fayalite (iron(II) orthosilicate) / PBE+U / incompressibility: 119 GPa; vs experiment: bulk modulus = 137.6 GPa (fayalite (olivine), single crystal, adiabatic, Brillouin spectroscopy)
B2 YRh in Pm-3m, No. 221 / HSE06 / formation enthalpy: -1.00 eV per atom; vs experiment: formation enthalpy = -152 kJ/mol